- Mg$_4$CoIn (Immm, no. 71): r²SCAN logarithmic volume derivative of the magnetic moment 0.78, bulk modulus of elasticity 47.7 GPa
- MgZn10Ga2 (Fmmm): r²SCAN resistivity × MFP, worst axis 14.1 ×10⁻¹⁶ Ω m²
- Pt$_5$Cu$_4$Al (P4/mmm, no. 123): r²SCAN interband part of Im ε(ω) at a photon energy of 3 eV 11, interband part of Im ε(ω) at a photon energy of 5 eV 5.5
- Bi$_3$In$_3$S$_8$ (R$\bar{3}$m, no. 166): r2SCAN+rVV10 average QTAIM charge of Bi 1.36 e, average QTAIM charge of In 1.18 e, average QTAIM charge of S -0.95 e
- Ag7RhF12 (R-3): r²SCAN occupation n_4d per Ag atom 9.8, E$_F$-referenced center of mass of the occupied Ag 4d partial DOS -1.88 eV, occupation n_4d per Rh atom 6.9, E$_F$-referenced center of mass of the occupied Rh 4d partial DOS -2.47 eV, occupation n_2p per F atom 5.6, E$_F$-referenced center of mass of the occupied F 2p partial DOS -4.14 eV
- Mg7Al13 (P-3m1): r²SCAN density of states at the Fermi level 0.31 per eV per atom
- CsLiMgS$_2$ (I$\bar{4}$m2, no. 119): HSE computed bandgap energy 4.3 eV
- Cu2NiSnO4 (P2/m): r2SCAN+U closest Cu–O contact distance 1.83 angstrom, closest Sn–O contact distance 2.04 angstrom, closest Ni–O contact distance 2.08 angstrom
- Ag$_4$MnGe$_2$S$_7$ (Cc, no. 9): r²SCAN 44 component of the elastic stiffness tensor in Voigt notation 14.3 GPa, 55 component of the elastic stiffness tensor in Voigt notation 18.7 GPa, 66 component of the elastic stiffness tensor in Voigt notation 13.0 GPa, 15 component of the elastic stiffness tensor in Voigt notation 5.3 GPa, 25 component of the elastic stiffness tensor in Voigt notation -1.0 GPa, 35 component of the elastic stiffness tensor in Voigt notation 4.7 GPa
- ZrAgZnIn (Pmmm): r²SCAN G 38.2 GPa, elastic modulus (E) 102 GPa, Poisson's ratio σ 0.33, crystallographic density D$_x$ 8.25 g/cm³, bulk modulus of elasticity 99.2 GPa, universal elastic anisotropy index 3.1
- YNi$_5$P$_3$ (Cmcm, no. 63): r²SCAN closest Ni–P contact distance 2.12 angstrom, closest Y–P contact distance 2.99 angstrom
- strontium tetrachloroaluminate (I4$_1$/acd, no. 142): HSE computed minimum direct band gap 7.09 eV, bandgap calculated with spin–orbit coupling (SOC) 7.08 eV
- Co2RuTa4Se12 (C2/m): r2SCAN+rVV10 bandgap calculated with spin–orbit coupling (SOC) 0.00 eV
- C3H8N10O (P-1): r2SCAN+rVV10 hole mass 13° off [011] 3.2 m0, hole mass 25° off [11$\bar{1}$] 5.0 m0, valence-band hole effective mass at an angle of 13° to the reciprocal axis a* 11 m0
- TaMoCo4 (P-3m1): r²SCAN logarithmic volume derivative of the magnetic moment 1.73, bulk modulus of elasticity 216 GPa
- C$_2$H$_4$N$_{12}$ (P2$_1$/c, no. 14): r2SCAN+rVV10 E(VB) − E(VB−1) 0.00 eV
- Mo$_2$Cr$_3$C$_2$ (C2/m, no. 12): r²SCAN occupation n_4d per Mo atom 5.1, E$_F$-referenced center of mass of the occupied Mo 4d partial DOS -3.13 eV, occupation n_3d per Cr atom 5.1, E$_F$-referenced center of mass of the occupied Cr 3d partial DOS -2.71 eV, occupation n_2p per C atom 3.3, E$_F$-referenced center of mass of the occupied C 2p partial DOS -5.28 eV
- WPd$_6$Ga (P4/mmm, no. 123): r²SCAN G 80.5 GPa, elastic modulus (E) 213 GPa, Poisson's ratio σ 0.32, crystallographic density D$_x$ 12.5 g/cm³, bulk modulus of elasticity 200 GPa, universal elastic anisotropy index 0.30
- lutetium carbodiimide (R32, no. 155): HSE computed minimum direct band gap 5.00 eV, bandgap calculated with spin–orbit coupling (SOC) 4.90 eV
- SrInIO6 (P-31c): r²SCAN electron DOS mass m$_{de}$ 0.49 m0, N$_C$ (300 K) 8.7e+18 cm⁻³, E$_{CB2}$ − E$_{CB1}$ 0.70 eV, m$_h$* 7.7 m0, m$_{dh}$* 11 m0, effective density of states in the valence band at room temperature 8.6e+20 cm⁻³
- LaNi$_4$B (P6/mmm, no. 191): r²SCAN cell volume per atom 13 Å^3/atom [observed: volume 13.90 Å³/atom (diffraction)]
- Ra$_2$HfS$_4$ (I4/mmm, no. 139): r2SCAN+rVV10 effective mass of holes in the a–b plane 2.6 m0, hole eff. mass (c direction) 0.69 m0
- Cs$_6$Cr$_2$O$_7$ (P2$_1$/c, no. 14): r2SCAN+U net magnetization 0.0 μB per atom
- Hf$_3$TiRh$_2$ (P4mm, no. 99): r²SCAN resistivity × MFP, worst axis 18.9 ×10⁻¹⁶ Ω m²